DFT results

cobalt [#223] | PET-OMat-S (machine-learned potential) | mean atomic volume 11.0 Å³/atom [experimental value: Co (Fm-3m): volume 11.13 Å³/atom (291 K, diffraction)]
tungsten semicarbide [#140] | HSE06 | mean atomic volume 11.8 Å³/atom
Y3ScAu4 [P4/mmm] | r2SCAN+SOC | mean atomic volume 21.9 Å³/atom
ZrZn2Ga [I4/mmm] | PBEsol | mean atomic volume 16.5 Å³/atom
magnesium cadmium mercury oxide MgCd2Hg2O5 [#1] | LDA | mean atomic volume 15.4 Å³/atom
Mn2Bi intermetallic [#129] | PBEsol (remark: not the ground state) | mean atomic volume 16.8 Å³/atom
AlNi intermetallic [#65] | BEEF-vdW | mean atomic volume 14.3 Å³/atom [experimental value: AlNi (Pm-3m): volume 11.96 Å³/atom (diffraction)]
La3ZnIn2 intermetallic [#123] | HSE06 | mean atomic volume 29.7 Å³/atom
Ta2Mo [P4/mmm] | HSE06 | mean atomic volume 17.1 Å³/atom
ordered MgSe0.5Te0.5 [#156] | PBEsol | mean atomic volume 29.6 Å³/atom
hexagonal lanthanum(III) oxide [#164] | PBEsol | mean atomic volume 16.0 Å³/atom [experimental value: La2O3 (Ia-3): volume 18.62 Å³/atom (diffraction)]
hafnium titanium nitride HfTiN [#65] | PBEsol | mean atomic volume 13.5 Å³/atom